DFT results

| crystal | symmetry | case | functional | remark | result | measured |
|---|---|---|---|---|---|---|
| Cd3Mn2Te5 | R-3m | no spin | PBE | doubtful: it includes the strain energy of another functional's geometry | energy relative to the ferromagnetic start 1579 meV per Mn atom | - |
| GeSn$_{2}$C$_{3}$ | P3m1 | external pressure of 8 GPa | rev-vdW-DF2 | - | calculated band gap 0.00 eV | - |
| ordered Ge$_{1.5}$Si$_{1.5}$N$_{4}$ | C2 | - | PET-MAD-S 1.6 (machine-learned potential) | - | volume 10.3 Å³ per atom | - |
| Ga$_{2}$NP | P3m1 | -1.2% isotropic strain within the (0001) plane | PBEsol | - | volume 15.2 Å³ per atom | - |
| In5P4As | I-4 | - | PBEsol | - | hole mass (harmonic mean over directions) 0.079 m_e; shear modulus (Hill average) 31.12 GPa; Young's modulus (Hill average) 80.42 GPa; elastic constant C11 99.14 GPa; elastic constant C12 43.34 GPa | - |
| cubic PbTiO3 | Pm-3m | - | PBEsol | - | volume 12.0 Å³ per atom | PbTiO3 (P4mm): volume 12.63 Å³/atom (diffraction) |
| Cs2TiWCl6 | P-3m1 | - | PBE | - | density of states within about 0.2 eV of the Fermi level 0.280 states/eV per atom | - |
| SnGeSi4O12 | C2 | -0.8% biaxial strain in the (001) plane | RPBE | doubtful | hole mass (harmonic mean over directions) 3.760 m_e | - |
| TiSSe | P-3m1 | - | HSE06 | - | calculated band gap 0.00 eV | - |
| NaCl-type InTe | - | - | PBE | - | density of states within about 0.2 eV of the Fermi level 0.502 states/eV per atom | - |
| ScIn3N4 | Cm | - | PET-MAD-S 1.6 (machine-learned potential) | - | volume 15.3 Å³ per atom | - |
| In$_{5}$GaAs$_{6}$ | P-4m2 | - | PBEsol | - | formation energy -0.20 eV per atom | - |
| ZnGeS2 | P4/nmm | at 2 gigapascals | r2SCAN+rVV10 | - | calculated band gap 0.00 eV | - |
| ordered PbZr$_{0.5}$Ti$_{0.5}$O$_{3}$ | P4mm | - | BLYP | doubtful: it relaxed to a cell whose proportions differ from the given one's by over 8% | energy relative to the Pmm2 structure -6.78 meV/atom | - |
| In$_{4}$PBi$_{3}$ | Amm2 | uniaxial strain ∥ [010]: -0.5% | LDA | - | longest distance from P to its first shell of neighbours 2.974 Å; mean transverse strain 0.239 % | - |
| SnSi$_{2}$Ge$_{3}$ | Imm2 | +1.2% isotropic strain within the (001) plane | SevenNet-0 (machine-learned potential) | - | energy relative to the unstrained cell 1.448 meV/atom; mean in-plane stress, positive in tension 0.791 GPa | - |